{"formula": "monoclinic CaPb3Ag4Bi4", "sg": "Cm", "xc": "hybrid DFT (HSE06)", "remark": "doubtful: it includes the strain energy of another functional's geometry", "E_form [eV per atom]": -0.1}
{"formula": "Ca2Al7Ga", "sg": "C222", "xc": "DFT (LDA)", "remark": "doubtful: it includes the strain energy of another functional's geometry", "E_form [eV per atom]": -0.2}
{"formula": "rhombohedral LaPt4Zn2Al", "sg": "R-3m", "xc": "hybrid DFT (HSE06)", "remark": "doubtful: it includes the strain energy of another functional's geometry", "E_form [eV per atom]": -1.0}
{"formula": "Cs2Tl3I4Br", "sg": "C2/m", "xc": "DFT (r2SCAN)", "E_form [eV per atom]": -1.3}
{"formula": "orthorhombic NaScP2S6", "sg": "Fdd2", "xc": "DFT (r2SCAN)", "E_form [eV per atom]": -1.1}
{"formula": "tetragonal CsCuF3", "sg": "I4/mcm", "xc": "hybrid DFT (HSE06)", "remark": "doubtful: it includes the strain energy of another functional's geometry", "E_form [eV per atom]": -2.1}
{"formula": "δ′-dititanium nitride", "sg": "I41/amd", "xc": "PET-MAD-S 1.6 (machine-learned potential)", "E_form [eV per atom]": -1.5, "experiment": "Ti2N (P42/mnm): formation enthalpy = -397.4 kJ/mol (handbook value quoted as experimental)"}
{"formula": "RuCo2Rh3Al6", "sg": "Pmm2", "xc": "vdW-DF2", "remark": "doubtful: it includes the strain energy of another functional's geometry", "E_form [eV per atom]": -0.8}
{"formula": "monoclinic Bi2InO4F", "sg": "C2/m", "xc": "r2SCAN+D3(BJ)", "E_form [eV per atom]": -1.7}
{"formula": "CaZnIn2N2", "sg": "Imma", "xc": "GAM", "E_form [eV per atom]": 0.3}
{"formula": "monoclinic BiIn2Sb3Te9", "sg": "Cm", "case": "two-dimensional (2D) nanosheet, 1 monolayer", "xc": "SevenNet-l3i5 (machine-learned potential)", "remark": "doubtful: it includes the strain energy of another functional's geometry", "E_form [eV per atom]": -0.2}
{"formula": "tetragonal ScZrZn2", "sg": "P4/mmm", "xc": "DFT (PBEsol)", "E_form [eV per atom]": -0.3}
{"formula": "orthorhombic Sr3AsSb", "sg": "Pmmn", "xc": "DFT (PBEsol)", "E_form [eV per atom]": -1.1}
{"formula": "triclinic TlHgInBr5Cl", "sg": "P1", "xc": "DFT (r2SCAN)", "E_form [eV per atom]": -1.0}
{"formula": "Y2NiAl4Si2", "sg": "I4/mmm", "xc": "PET-OMat-S (machine-learned potential)", "E_form [eV per atom]": -0.6}
{"formula": "monoclinic ZrSeTe", "sg": "P21/m", "xc": "MACE-MPA-0 (machine-learned potential)", "remark": "doubtful: it includes the strain energy of another functional's geometry", "E_form [eV per atom]": -1.1}
{"formula": "BaPb4Te4S", "sg": "Immm", "xc": "MS1", "remark": "doubtful: it includes the strain energy of another functional's geometry", "E_form [eV per atom]": -0.7}
{"formula": "tetragonal TiNi2Al5", "sg": "I4/mmm", "xc": "DFT (r2SCAN)", "E_form [eV per atom]": -0.6}
{"formula": "Ti2RhPtGa2", "sg": "P-6m2", "xc": "LAK", "remark": "doubtful: it includes the strain energy of another functional's geometry", "E_form [eV per atom]": -0.8}
{"formula": "hexagonal Hf4AuGaN2", "sg": "P-6m2", "xc": "DFT (PBEsol)", "E_form [eV per atom]": -1.2}
{"formula": "tetragonal YZrAs", "sg": "I4/mmm", "xc": "r2SCAN+D3(BJ)", "E_form [eV per atom]": -1.2}
{"formula": "Ru3Ni3GeSi2", "sg": "P-62m", "xc": "PET-OMat-S (machine-learned potential)", "E_form [eV per atom]": -0.4}
{"formula": "monoclinic Hf3SnO8", "sg": "P2", "xc": "DFT (r2SCAN)", "E_form [eV per atom]": -3.4}
{"formula": "Hf6PdSb", "sg": "Pm-3", "xc": "PET-OMat-S (machine-learned potential)", "E_form [eV per atom]": -0.3}
{"formula": "tetragonal LaAu2Zn2", "sg": "I4/mmm", "xc": "PET-MAD-S 1.6 (machine-learned potential)", "E_form [eV per atom]": -0.6}
{"formula": "monoclinic Hf6CN5", "sg": "C2/m", "xc": "DFT (r2SCAN)", "remark": "doubtful: it includes the strain energy of another functional's geometry", "E_form [eV per atom]": -1.9}
{"formula": "trigonal Al3BN2P2", "sg": "P3m1", "xc": "DFT (r2SCAN)", "E_form [eV per atom]": -0.8}
{"formula": "Sc3Sn5", "sg": "P-62m", "xc": "DFT (PBEsol)", "E_form [eV per atom]": -0.5}
{"formula": "rhombohedral YScCSe", "sg": "R3m", "xc": "hybrid DFT (HSE06)", "E_form [eV per atom]": -1.3}
{"formula": "tetragonal ZrW2MoN2", "sg": "P4mm", "xc": "DFT (PBEsol)", "E_form [eV per atom]": -0.2}
{"formula": "In3Ga3As2Sb4", "sg": "C222", "xc": "SevenNet-l3i5 (machine-learned potential)", "E_form [eV per atom]": 0.0}
{"formula": "monoclinic WMoSe2Te2", "sg": "Cm", "xc": "rVV10", "E_form [eV per atom]": -0.3}